Calculated properties

| compound | space group | case | experimental value | theory | remark | result |
|---|---|---|---|---|---|---|
| hexagonal ScZn2 | P-62m | - | - | DFT-LDA | - | N(E) within ~0.2 eV of EF 0.516 states/eV per atom |
| hexagonal cadmium(II) sulfide | - | strained +0.75% in shear between [0001] and [1-100] | unstrained CdS (wurtzite, P63mc): band gap 2.41 eV (300 K) | HSE06 hybrid DFT | - | calculated minimum direct band gap 1.990 eV |
| Ga3BAs4 | P-4m2 | - | - | GFN1-xTB (tight binding) | - | minimum optical phonon frequency ω_min at the Γ point (imaginary modes negative) 44.83 1/cm |
| orthorhombic ordered PbGe0.25Sn0.75 | Amm2 | -0.8% equibiaxial strain in (010) | - | TASK | - | N(E) within ~0.2 eV of EF 0.128 states/eV per atom |
| trigonal ZrMo2S8 | P-3m1 | - | - | rVV10 | doubtful: the cell is unstable against strain in DFT | second-order elastic constant C11 -69.24 GPa; second-order elastic constant C12 187.3 GPa; second-order elastic constant C13 18.13 GPa; second-order elastic constant C33 22.39 GPa; second-order elastic constant C44 -118.3 GPa |
| tetragonal FrGaO2 | I-42d | - | - | HSE06 hybrid DFT | - | electron effective mass m* 0.27 m_0 |
| trigonal AgCs2GaF6 | P-3m1 | - | - | PET-MAD-S 1.6 (machine-learned potential) | - | bulk modulus K 21 GPa |
| MgGaP | P4/nmm | - | - | DFT-LDA | - | N(E) within ~0.2 eV of EF 0.371 states/eV per atom; second-order elastic constant C11 73.11 GPa; second-order elastic constant C12 111.0 GPa; second-order elastic constant C13 26.85 GPa; second-order elastic constant C33 106.7 GPa; second-order elastic constant C44 33.35 GPa |
| orthorhombic TaTiC2 | Pmmn | - | - | HSE06 hybrid DFT | - | N(E) within ~0.2 eV of EF 0.235 states/eV per atom |
| trigonal ZrV2S4Se2 | P-3m1 | - | - | rVV10 | - | bulk modulus K 40 GPa |
| monoclinic CsAuZnTeSe | C2/m | - | - | PET-MAD-S 1.6 (machine-learned potential) | - | volume per atom 32.2 Å3/atom |
| wurtzite GaN | P63mc | - | volume 11.52 Å³/atom (diffraction) | PBE0 | - | volume per atom 11.4 Å3/atom |
| rhombohedral Ag2TeBr6 | R-3 | in the unit cell of Ag2TeCl6 | - | HSE12 | - | calculated band gap 2.81 eV |
| rhombohedral magnesium carbodiimide (MgCN2) | R-3m | -3% [11-20] uniaxial strain | - | MS1 | - | calculated minimum direct band gap 5.165 eV |
| K2LaBiS4 | P2/m | - | - | r2SCAN0 | - | calculated minimum direct band gap 3.767 eV |
| Zr2CrZn3 | R-3m | - | - | DFT (PBEsol) | - | net spin moment 0.00 μB/atom |
| hexagonal niobium monoselenide (NbSe) | P-6m2 | in the unit cell of NbS | - | HSE06 hybrid DFT | - | minimum optical phonon frequency ω_min at the Γ point (imaginary modes negative) 331.8 1/cm |
| cubic ordered Ta0.25Nb0.75C | Pm-3m | - | - | HSE06 hybrid DFT | doubtful: it includes the strain energy of another functional's geometry | enthalpy of formation -0.71 eV/atom |
| Hf2VC | P63/mmc | - | - | PBEsol+SOC | - | N(E) within ~0.2 eV of EF 0.980 states/eV per atom; largest on-site spin moment 1.086 μ_B; largest single-atom μ_orb (magnitude) 0.052 μ_B |
| omega-Nb | P6/mmm | - | Nb (phase not stated): band gap 0 eV (a metal, no gap) | AM05+SOC | - | calculated band gap 0.00 eV |
| orthorhombic Ba2Ag2In | Immm | - | - | DFT (PBEsol) | - | calculated band gap 0.00 eV |
| cubic OsPdAs | F-43m | - | - | PBEsol+SOC | - | N(E) within ~0.2 eV of EF 0.444 states/eV per atom; average vF 6.600 10⁵ m/s |
| trigonal NiAg3In2 | P-3m1 | - | - | PET-OMat-S (machine-learned potential) | - | bulk modulus K 90 GPa |
| cubic K2SCl6 | Fm-3m | - | - | AK13 | - | electron effective mass m* 0.89 m_0 |